DFT results

1. tetragonal Pt-Co-Ni compound PtCo2Ni (P4/mmm): EAM (force field) lowest ω_opt(Γ) (< 0 if imaginary) 150.5 1/cm
2. orthorhombic TiGeSi (F222): DFT (PBE) (remark: doubtful: it includes the strain energy of another functional's geometry) enthalpy of formation -0.5 eV per atom
3. tetragonal strontium titanium tin oxide (Sr2TiSnO6) (P4mm), (001) in-plane biaxial strain of +2.25%: MACE-MPA-0 (machine-learned potential) average volume per atom 14 Å^3/atom
4. rhombohedral RbO3Cl (R3m): DFT (PBE) average volume per atom 20 Å^3/atom [measured: volume = 17.51 Å³/atom (diffraction)]
5. tetragonal Hf-Ta compound HfTa (P4/mmm): AM05 average volume per atom 19 Å^3/atom
6. tantalum tungsten molybdenum sulfide (Ta2W2MoS10), two-dimensional (2D) nanosheet: optB88-vdW (remark: doubtful: it includes the strain energy of another functional's geometry) enthalpy of formation -1.1 eV per atom
7. orthorhombic lithium bismuth titanium oxide (LiBiTi2O6) (Pmm2), uniaxial strain ∥ [100]: +2.4%: DFT (PBE) E_strain 2.327 meV atom⁻¹, stress along the uniaxial loading direction (positive for tension) 2.283 GPa
8. tetragonal mercury bromide (HgBr) (I4/mmm), [110]–[001] shear strain: +1.12%: HSE06@PBE calculated E_g^dir 3.349 eV
9. orthorhombic Ca-Zr-Rh-In compound CaZrRh2In10 (Pmmm), uniaxial strain ∥ [001]: -1.2%: PET-MAD-S 1.6 (machine-learned potential) E_strain 1.010 meV atom⁻¹, stress along the uniaxial loading direction (positive for tension) -1.173 GPa
10. Co5Ge2Si3 (P4/mmm): DFT (PBEsol) average DOS within approximately ±0.2 eV of the Fermi level 0.626 states/eV per atom, electron spin polarization in an energy window around E_F -25.57 %, max. atomic spin moment m_s 0.560 μB
11. orthorhombic Cu3VSe2S2 (Cmm2), (010) in-plane biaxial strain of +2.4%: hybrid DFT (HSE06) calculated VBM–CBM gap 1.8 eV
12. monoclinic ordered Si0.5Ge2.5N4 (Pm), [010]–[001] shear strain: +2.25%: DFT (PBE) (remark: doubtful) hole effective mass m_h* harmonically averaged over directions 8.757 m0
13. tetragonal europium manganese cobalt arsenide (EuMnCoAs2) (I-4m2), uniaxial strain ∥ [110]: +1.2%: SevenNet-0 (machine-learned potential) E_strain 0.543 meV atom⁻¹, stress along the uniaxial loading direction (positive for tension) 0.831 GPa
14. GeSe, sheet, +1.5% biaxial strain in its plane: DFT (PBEsol) lowest ω_opt(Γ) (< 0 if imaginary) 70.81 1/cm
15. Hf2Zr2C3N (R-3m), +1.2% biaxial strain in the (0001) plane: DFT (PBEsol) average DOS within approximately ±0.2 eV of the Fermi level 0.165 states/eV per atom, E_strain 5.690 meV atom⁻¹, average in-plane normal stress (+ tensile, − compressive) 6.311 GPa
16. hexagonal scandium bismuth oxide (ScBiO3) (P6_3/mmc): PBE0 calculated E_g^dir 3.567 eV
17. filled skutterudite LaFe4P12: PW91 average DOS within approximately ±0.4 eV of the Fermi level 0.310 states/eV per atom
18. L12 Fe3Ga (Pm-3m): DFT (LDA) average volume per atom 11 Å^3/atom [measured: volume = 12.45 Å³/atom (diffraction)]
19. Ca4Bi2O (I4/mmm), -3% uniaxial strain along [001]: DFT (PBEsol) (remark: doubtful) ε_∞ (isotropic average) 11.58, zero-frequency electronic refractive index (directional average) 3.403
20. trigonal ordered MoSe1.5Te0.5 (P-3m1): r²SCAN+D3(BJ) (remark: doubtful: the gap is so narrow that the bands may be inverted) hole effective mass m_h* harmonically averaged over directions 1.708 m0
21. GaSb (P63/mmc): DFT (LDA) average DOS within approximately ±0.2 eV of the Fermi level 0.558 states/eV per atom, mean magnitude of the group velocity on the Fermi surface 9.445 10⁵ m/s, E − E_WZ 164.1 meV atom⁻¹
22. trigonal ordered Mg0.5Zn0.5Se (P3m1): DFT (r2SCAN) average volume per atom 25 Å^3/atom
23. beta-GaN, uniaxial strain ∥ [111]: +0.75%: GFN1-xTB (tight binding) average volume per atom 13 Å^3/atom [measured: unstrained GaN (P63mc): volume = 11.52 Å³/atom (diffraction)]
24. tetragonal Fe-Co-Pd-Ni compound Fe3CoPdNi (P4mm): DFT (PBE) total magnetic moment per atom 1.8 μB per atom
25. tungsten telluride (WTe2), two-dimensional (2D) nanosheet: optB88-vdW (remark: without LO-TO splitting) highest optical phonon frequency at Γ 235 1/cm
26. tetragonal chromium nitride (CrN) (I4/mmm), [110]–[001] shear strain: +0.75%: DFT (LDA) (remark: doubtful) average DOS within approximately ±0.4 eV of the Fermi level 0.784 states/eV per atom
27. tetragonal potassium lanthanum ruthenium selenide (KLaRu2Se6) (P4/mmm): vdW-DF-cx (remark: doubtful: it includes the strain energy of another functional's geometry) enthalpy of formation -0.6 eV per atom
28. Cs2CaZnBr6 (Fm-3m): PET-OMat-S+D3(BJ) (machine-learned potential) G_VRH 12.47 GPa, Young's modulus (Voigt–Reuss–Hill average) 32.34 GPa
29. tetragonal ordered Mg0.75Cd0.125Zn0.125O (P4/mmm), (001) in-plane biaxial strain of +1.5%: DFT (PBE) calculated E_g^dir 2.761 eV
30. open-framework Si (Si24) (Cmcm), uniaxial strain ∥ [010]: -2.4%: Tersoff (force field) average volume per atom 22 Å^3/atom [measured: unstrained Si (Fd-3m): volume = 20.02 Å³/atom (diffraction)]
31. GeSSe, two-dimensional (2D) nanosheet: DFT (PBEsol) (remark: doubtful) ionisation energy 5.9 eV
32. YLuO3 (R3c): DFT (PBEsol) unit-cell edge length a 5.683 Å, lattice constant c 14.82 Å, theoretical density 7.494 g/cm³, average nearest-neighbor distance 2.183 Å